Calculated properties

Calculations on a TiIrCuAl(1 1 0) slab (F-43m) (film thickness 8.5 Å) with HSE (remark: doubtful: it includes the strain energy of another functional's geometry) yield a surface energy σ of 1.89 J/m².

With rMS-RPBEl, we obtain for Au4Ag3Al (P4/mmm) a DOS near EF (about ±0.2 eV) of 0.271 states/eV per atom.

With LDA, we obtain for a Mg2NiGa3(0 1 0) slab (Cmcm) (film thickness 8.5 Å) (remark: doubtful) a DOS near EF (about ±0.2 eV) of 0.387 states/eV per atom.

With HSE, we obtain for the (11-20) surface of Co3Zn (P-6m2) (6.3 Å film) (remark: doubtful: it includes the strain energy of another functional's geometry) a surface energy σ of 1.40 J/m².

With r²SCAN+D3(BJ), we obtain for a Lu2Ge2O7(1 1 0) slab (C2/m) (film thickness 10.7 Å) a surface energy σ of 1.20 J/m².

With HSE, we obtain for a (100) film of BaZnTiSe4 (about 12 Å thick (on the ordered crystal's own axes), with Te for the outermost Se) an E_vac − E_VBM of 6.17 eV.

With r²SCAN, we obtain for In5GaP4Sb2 (Cm) a calculated HOMO-LUMO gap of 0.000 eV.

Calculations on a BaY3Ru(10-10) slab (P63/mmc) (film thickness 20.2 Å) with GGA-PBEsol yield a surface energy σ of 0.63 J/m².

With r²SCAN, we obtain for Cu substituting for Ag in SrAu2Ag2 (I4/mmm) (1 in 10) a DOS near EF (about ±0.4 eV) of 0.328 states/eV per atom.

With r²SCAN, we obtain for a Sc6CN2(1 0 0) slab (C2/m) (film thickness 13.7 Å) a work function Φ of 2.67 eV.

With GGA-PBEsol, we obtain for a PtNi4(1 1 0) slab (I4/m) (film thickness 8.0 Å) a DOS near EF (about ±0.2 eV) of 1.658 states/eV per atom, a spin polarisation of the electronic states near the Fermi level of -68.83 % and a maximum atom-resolved spin moment of 0.791 μ_B.

With r²SCAN-L, we obtain for Al substituting for Ge in SrCo3Ge2 (P6/mmm) (1 in 12) (remark: doubtful: it includes the strain energy of another functional's geometry) a substitution energy of 0.22 eV.

With GGA-PBEsol, we obtain for N replacing O (NO) (4-fold site) in PtAgBi2O6 (R3) (1/18 substitution) (remark: doubtful: the average over energy may be far from the value at the Fermi level itself, and can even change the other way) a DOS near EF (about ±0.4 eV) of 0.288 states/eV per atom.

With HSE, we obtain for Na replacing Ti (NaTi) in CaTi2O4 (Cmcm) (25% Na-doped) a DOS near EF (about ±0.4 eV) of 0.034 states/eV per atom.

With r²SCAN+rVV10, we obtain for a L10 VRh(1 0 1) slab (film thickness 8.7 Å) a work function Φ of 4.87 eV.

Calculations on the (110) surface of CrTiCN (P4mm) (10.4 Å film) with HSEsol (remark: doubtful) yield a work function Φ of 3.86 eV.

Calculations on the neutral Te vacancy (Vac_Te) (next to 3 Cr) in InCr3VTe8 (R3m) (26-site supercell) with vdW-DF2 yield a DOS near EF (about ±0.4 eV) of 0.395 states/eV per atom, a spin polarisation of the electronic states near the Fermi level of 82.38 %, a net spin magnetisation per cell of 21.9 μ_B and a maximum atom-resolved spin moment of 3.240 μ_B.

Calculations on P replacing Te (PTe) (next to 3 Ge and 3 Te) in GeSb2Te4 (R-3m) (1/16 substitution) with GGA-PBEsol yield a unit cell dimension a of 4.202 angstrom, a c of 38.82 angstrom, an avg. dopant–NN distance (6 neighbors) of 2.853 angstrom and a volume change per atom of -2.111 %.

With r²SCAN, we obtain for a film with its surfaces parallel to the (0001) planes of La2Pt6Zn (thickness: approx. 12 Å, indexing: ordered cell, substitution: Pd for outermost Pt) a work function Φ of 4.48 eV.

With HSE, we obtain for the (11-20) surface of ScVO3 (R-3) (5.1 Å film) (remark: doubtful) a conduction band minimum below the vacuum level of 4.01 eV.

Calculations on La3AuS6 (P-1) with r²SCAN+SOC (remark: doubtful) yield a directional harmonic mean hole mass ⟨1/mh*⟩⁻¹ of 1.029 mₑ.

Calculations on the (010) surface of WRh2Co (Ama2) (9.2 Å film) with GGA-PBEsol (remark: doubtful) yield a magnetization M of 0.13 μB per atom.

With PET-MAD-S 1.6 (machine-learned potential), we obtain for FrNaTe (P4/nmm) a mean atomic volume of 41.5 Å^3/atom.

With HSE, we obtain for PtNiAl3 (P21/m) a calculated band gap Eg of 0.00 eV.

With GGA-PBEsol, we obtain for a neutral Zn vacancy (site 4 of 6) in Zn3SSe2 (P3m1) (36-atom cell) (remark: doubtful) a net spin magnetisation per cell of 0.174 μ_B and a maximum atom-resolved spin moment of 0.024 μ_B.

Calculations on a neutral H interstitial in TaNbMoAl9 (Fmm2) (36-atom cell) with r²SCAN+SOC yield a DOS near EF (about ±0.4 eV) of 0.298 states/eV per atom.

Calculations on Ti2Pd3 (C2/m) with rMS-RPBEl yield a DOS near EF (about ±0.4 eV) of 0.752 states/eV per atom.

Calculations on LiBr (F-43m) with HSE yield a calculated largest Eg near the Fermi energy of 6.167 eV and a calculated HOMO-LUMO gap of 6.167 eV. Measurements on LiBr (Fm-3m) find a band gap of 7.6 eV.

Calculations on Mo replacing Ni (MoNi) in L12 MnNi3 (Pm-3m) (8.33% Mo-doped) with GGA-PBEsol (remark: doubtful) yield a net spin magnetisation per cell of 15.89 μ_B and a maximum atom-resolved spin moment of 2.887 μ_B.

Calculations on neutral antisite Ti on the Sb sublattice (TiSb) (next to 10 Ti) in Ti10PdSb5 (C2) (32-atom simulation cell, with respect to the elemental phases) with r²SCAN yield a formation energy E_f of 2.18 eV.

Calculations on a CrRh2(0 0 1) slab (I4/mmm) (film thickness 11.0 Å) with r²SCAN yield a work function Φ of 4.56 eV.

Calculations on Zn2Pt19Ag15 (P1) (short dopant–dopant distance) with HSE (remark: doubtful: it includes the strain energy of another functional's geometry) yield a pairwise interaction energy ΔE_int (positive = repulsive) of -0.230 eV.